r2SCAN meta-GGA gives BaHf15Ti16Al16 (space group P-3m1, #164) (ISPIN = 1) a mean atomic volume of 18.4 Å3/atom.

Experiment gives MoAs2O7 (P21/c) a volume of 14.08 Å³/atom (293 K, diffraction). r2SCAN meta-GGA predicts that MoAs2O7 (space group P21/c, #14) has a mean atomic volume of 14.6 Å3/atom.

r2SCAN meta-GGA gives La7Ge3 (space group P63mc, #186) a mean atomic volume of 32.2 Å3/atom.

r2SCAN meta-GGA predicts that Mg2CdZnS4 (space group Pmn21) has a mean atomic volume of 22.5 Å3/atom.

r2SCAN meta-GGA predicts that Ti5O2 (space group C2/c, #15) has a mean atomic volume of 12.9 Å3/atom.

In the lab, CuInS2 (I-42d) shows a volume of 21.04 Å³/atom (diffraction). r²SCAN+rVV10 gives roquesite (copper indium sulfide) a mean atomic volume of 20.9 Å3/atom.

r2SCAN meta-GGA predicts that Ni6InSi (space group P4/mmm, #123) has a mean atomic volume of 11.5 Å3/atom.

As measured, ZrMnSi2 (Immm) has a volume of 14.72 Å³/atom (diffraction). r2SCAN meta-GGA gives ZrMnSi2 (space group Immm, #71) a mean atomic volume of 14.8 Å3/atom.

r²SCAN+rVV10 predicts that Sc2Rh3Au3 (space group P4mm, #99) has a mean atomic volume of 16.0 Å3/atom.

r²SCAN+rVV10 predicts that spinel Y2CdSe4 has a mean atomic volume of 28.5 Å3/atom.

r2SCAN meta-GGA predicts that ScCuAl (space group Imma, #74) has a mean atomic volume of 16.2 Å3/atom.

r2SCAN meta-GGA gives CaAl2P2 (space group P63/mmc, #194) a mean atomic volume of 21.3 Å3/atom.

r2SCAN meta-GGA predicts that BaRu2Ge2 (space group Fddd, #70) has a mean atomic volume of 21.6 Å3/atom.

Experimentally, FeS2 (Pa-3) has a volume of 13.24 Å³/atom (diffraction). r²SCAN+rVV10 predicts that pyrite iron disulfide (ISPIN = 1) has a mean atomic volume of 13.0 Å3/atom.

r²SCAN+rVV10 predicts that W18Se35S (space group P3m1) has a mean atomic volume of 20.6 Å3/atom.

HSE06 hybrid DFT predicts that AgCd2AlS4 (space group I-42m, #121) has a mean atomic volume of 23.4 Å3/atom.

r²SCAN+rVV10 gives Ca4Bi2O9 (space group P-3c1, #165) a mean atomic volume of 14.3 Å3/atom.

r²SCAN+rVV10 gives NaSn3Se4 (space group I4/mmm, #139) a mean atomic volume of 25.3 Å3/atom.

r2SCAN meta-GGA predicts that yttrium diselenide (space group C2/m, #12) has a mean atomic volume of 26.6 Å3/atom.

r2SCAN meta-GGA predicts that Dy2InTe (space group Cmcm) has a mean atomic volume of 28.4 Å3/atom.

r2SCAN meta-GGA predicts that Ca3In2Ge3O12 garnet has a mean atomic volume of 12.5 Å3/atom.

r2SCAN meta-GGA predicts that Mg7WO8(O2)4 (space group P1, #1) has a mean atomic volume of 10.0 Å3/atom.

r2SCAN meta-GGA gives LaAgO2 (space group R-3m, #166) a mean atomic volume of 19.4 Å3/atom.

r²SCAN+U+rVV10 gives RbYMnWO6 (space group P21, #4) a mean atomic volume of 13.8 Å3/atom.